## wolframite-type TaInO$_4$
r²SCAN results
crystal density: 8.190 g/cm3
mean NN distance: 1.967 Å
unit-cell edge length a: 4.848 Å
lattice parameter b: 5.811 Å
lattice parameter c: 5.179 Å
cell angle beta (conventional cell): 91.30 degrees
lab value: a = 4.826, b = 5.775, c = 5.155 Å (wolframite, powder XRD, on the paper's own axes)

## Co$_4$WTa (P$\bar{3}$m1, No. 164)
GGA-PBE results
unit-cell edge length a: 4.709 Å
lattice parameter c: 7.698 Å

## AlP$_2$N$_3$ (C2/m, No. 12)
rev-vdW-DF2 results
V/N: 12.2 Å^3/atom

## PtTe (R$\bar{3}$m, No. 166)
LDA results
electronic density of states near the Fermi level (within about 0.2 eV): 0.491 states/eV per atom
mean carrier speed at the Fermi energy: 7.978 10⁵ m/s

## ZnHgTe2 (R3m), +2% biaxial strain in the (0001) plane, other dimensions held
LDA results
remark: without LO-TO splitting
highest Γ-point phonon frequency: 174 cm⁻¹

## SnSiGe$_2$ (R$\bar{3}$m, No. 166), +1.5% biaxial strain in the (0001) plane
MACE-MPA-0 (machine-learned potential) results
total energy per atom referenced to zero strain: 3.675 meV per atom
average in-plane stress (tensile positive): 1.529 GPa

## InPdLaO$_4$ (I4mm, No. 107)
MACE-MPA-0 (machine-learned potential) results
lowest zone-center optical phonon frequency (negative if imaginary): -85.07 cm⁻¹

## Zr$_2$Pb$_2$N$_3$F$_3$ (Pmmm, No. 47)
GGA-PBE results
V/N: 15.4 Å^3/atom

## L12 TiNi3 (Pm-3m)
r²SCAN results
V/N: 11.4 Å^3/atom
lab value: TiNi3 (P63/mmc): volume 11.67 Å³/atom (diffraction)

## CdMg3STe3 (Pmm2)
PET-MAD-S 1.6 (machine-learned potential) results
Voigt–Reuss–Hill shear modulus: 14.61 GPa
Hill Young's modulus E$_H$: 39.16 GPa
VRH Poisson's ratio: 0.340
longitudinal wave speed c$_L$ in a polycrystal: 3.863 km/s
S-wave velocity of the polycrystalline material: 1.903 km/s
Θ$_D$ (elastic): 202.8 K

## Bi$_5$Sb$_3$Se$_{12}$ (Pm, No. 6), +1.8% shear strain between [100] and [010]
HSE06@PBE results
computed lowest direct band-gap energy E$_{dir}$: 1.473 eV

## Cr$_2$CuAgO$_4$ (C2/m, No. 12), +2.25% shear strain between [100] and [010]
GGA-PBEsol results
computed bandgap energy: 0.63 eV

## CoAl (Pm-3m), on the lattice of RuAl
MACE-MPA-0 (machine-learned potential) results
K$_0$: 71 GPa
lab value: unstrained CoAl (CsCl type, Pm-3m): bulk modulus 162 GPa

## Co$_3$Pt$_2$PdO$_6$ (C2/m, No. 12), -1.2% biaxial strain in the (001) plane
GGA-PBEsol results
V/N: 9.9 Å^3/atom

## BaSi$_2$ (P6/mmm, No. 191)
PBE+D3(BJ) results
electronic density of states near the Fermi level (within about 0.2 eV): 0.582 states/eV per atom
mean carrier speed at the Fermi energy: 5.522 10⁵ m/s
Voigt–Reuss–Hill shear modulus: 22.19 GPa
Hill Young's modulus E$_H$: 58.71 GPa
elastic constant C$_{11}$: 73.46 GPa
elastic constant C$_{12}$: 58.10 GPa

## InTlAsBr (Fmmm, No. 69), -1% biaxial strain in the (100) plane
GGA-PBEsol results
longest As–neighbour distance in the first coordination sphere: 2.651 Å
lattice strain Δd/d$_0$ of the (100) planes: 0.676 %